r2SCAN+D3 gives TlCl in Pm-3m (remark: D3 may have made this false) a theoretical energy band gap of 2.45 eV. Experimentally, TlCl (Pm-3m) has a band gap of 3.2 eV (cubic). r2SCAN+U gives Ca2CuO3 in Immm a longitudinal acoustic velocity (vL) of 7.17 km s⁻¹, a shear-wave speed of 4.08 km s⁻¹ and a θ_Debye of 570 K. In the lab, Ca2CuO3 (Immm) shows a Debye temperature of 521 K (single crystal, calorimetric, heat capacity). BEEF-vdW gives honeycomb Na₂IrO₃ an enthalpy of formation of -1.23 eV atom⁻¹. r2SCANh gives orthorhombic OsB2 in Pmmn an enthalpy of formation of -0.26 eV atom⁻¹. PET-OMat, Reuss's bound at 300 K, on a structure that the potential relaxed and DFT didn't gives cubic EuF₂ a bulk elastic modulus of 64 GPa. Measurements on it find a bulk modulus of 64.4 GPa (fluorite, 300 K, adiabatic, ultrasonic pulse). BEEF-vdW predicts that rutile SnO₂ has an atomic volume of 12.7 A^3/atom. Measurements on it find a volume of 11.92 Å³/atom (diffraction). AM05 gives BaTiSi₃O₉ in P6̄c2, hexagonal a single-crystal elastic constant C33 of 211 GPa, a single-crystal elastic constant C44 of 55.9 GPa and a single-crystal elastic constant C66 of 59.2 GPa. DFT (r2SCAN) predicts that HfMo2 in Fd-3m has a lattice constant a of 7.551 Å. In the lab, it shows a = 7.56 Å (C15 Cu2Mg type). rVV10 gives melilite-type Sr₂CdGe₂OS₆ an enthalpy of formation of -1.29 eV atom⁻¹. SCAN gives Magnéli phase Ti₄O₇ a theoretical Eg^dir of 0.40 eV. DFT-PBEsol gives B1 CaS an atomic volume of 22.4 A^3/atom. In experiments on CaS (Fm-3m), the volume is 23.03 Å³/atom (diffraction). rVV10 gives Ni₂NbSn in Fm3̄m, cubic a lattice constant a of 6.238 Å. As measured, it has a = 6.156 Å (diffraction). RPBE gives NaYTe₄O₁₀ in P4₂/nbc, tetragonal an atomic volume of 18.7 A^3/atom. In experiments on it, the volume is 16.82 Å³/atom (298 K, diffraction). revTPSS predicts that fersmite (CaNb₂O₆) has a lattice constant a of 15.059 Å, a unit-cell edge length b of 5.778 Å and a cell parameter along the c axis of 5.228 Å. In the lab, it shows a = 14.981, b = 5.749, c = 5.224 Å (powder, X-ray diffraction, on the paper's own axes). r2SCAN+D3 predicts that geikielite (MgTiO₃) (remark: the highest polar mode's) has a zone-centre transverse optical phonon frequency of 720 cm^-1. PET-OMATPES (a learned potential that was trained on r2SCAN), at its own relaxed structure and not DFT's gives wurtzite MgTe in P63mc an atomic volume of 33.8 A^3/atom. Experiment gives it a volume of 32.42 Å³/atom (diffraction).